DFT results

1. intermetallic Rh4Cu6NiRu (space group No. 2): PET-OMat-S (machine-learned potential) (remark: without LO-TO splitting) highest zone-center phonon frequency 249 cm⁻¹
2. Mg2BeCd2HgSe6 (space group Pm): PET-OMat-S (machine-learned potential) (remark: without LO-TO splitting) highest zone-center phonon frequency 462 cm⁻¹
3. EuRu2SiP (space group I4mm): PET-OMat-S (machine-learned potential) (remark: without LO-TO splitting) highest zone-center phonon frequency 378 cm⁻¹
4. calcium cadmium sulfide CaCd2S3 (space group No. 12): DFT-r2SCAN (remark: without LO-TO splitting) highest zone-center phonon frequency 282 cm⁻¹
5. zinc-blende GaSb (space group F-43m): DFT-PBEsol (remark: doubtful: differences from other cells or methods may come from unequal k-meshes, smearings or other settings; without LO-TO splitting) highest zone-center phonon frequency 220 cm⁻¹ [experiment: highest zone-centre phonon 225.6 cm⁻¹ (zinc blende, Raman scattering)]
6. Ni2Ta2GeSi (space group No. 26): MACE-MPA-0 (machine-learned potential) (remark: without LO-TO splitting) highest zone-center phonon frequency 401 cm⁻¹
7. lithium bismuth selenide Li3BiSe4 (space group No. 65): PET-OMAD-S (machine-learned potential) (remark: without LO-TO splitting) highest zone-center phonon frequency 314 cm⁻¹
8. ZrOs2Sn (space group Fm-3m): DFT-PBEsol (remark: without LO-TO splitting) highest zone-center phonon frequency 202 cm⁻¹
9. lithium gold telluride Li3AuTe2 (space group No. 214): SevenNet-0 (machine-learned potential) (remark: without LO-TO splitting) highest zone-center phonon frequency 259 cm⁻¹
10. InHf4C2As (space group No. 187): PET-OMat-S (machine-learned potential) (remark: without LO-TO splitting) highest zone-center phonon frequency 558 cm⁻¹
11. manganese gallium aluminum nitride Mn4GaAlN2 (space group No. 187): PET-OMat-S (machine-learned potential) (remark: without LO-TO splitting) highest zone-center phonon frequency 495 cm⁻¹
12. intermetallic La3Rh2CdGa2 (space group No. 38): DFT-PBEsol (remark: without LO-TO splitting) highest zone-center phonon frequency 182 cm⁻¹
13. Ag2MgI4 (space group Cmmm): PET-OMAD-S+D3(BJ) (machine-learned potential) (remark: without LO-TO splitting) highest zone-center phonon frequency 227 cm⁻¹
14. ZnBa2SeO6 (space group No. 225): MACE-MPA-0 (machine-learned potential) (remark: without LO-TO splitting) highest zone-center phonon frequency 558 cm⁻¹
15. intermetallic Ti5Ni3 (space group No. 123): SevenNet-0 (machine-learned potential) (remark: without LO-TO splitting) highest zone-center phonon frequency 252 cm⁻¹
16. intermetallic Nb4V2Mo3 (space group No. 164): PET-OMat-S (machine-learned potential) (remark: without LO-TO splitting) highest zone-center phonon frequency 245 cm⁻¹